Computed values

formula; functional; C12 [GPa]; C44 [GPa]; highest spin magnetic moment among all atomic sites [μ_B]; Poisson's ratio (Hill); polycrystalline longitudinal sound velocity [km/s]; isotropic aggregate VS [km/s]; observed
fcc nickel; SCAN; 205.8; 178.2; 0.769; 0.291; 6.646; 3.609; C12 = 154.9 GPa (fcc, 298 K), C44 = 123.5 GPa (single crystal, 298 K), ordered moment = 0.6 μB (for Ni, reduced to saturation at 0 K), Poisson's ratio = 0.31 (polycrystal, 295 K), longitudinal speed of sound = 6.04 km/s (polycrystal, 295 K), transverse speed of sound = 3 km/s (approximate)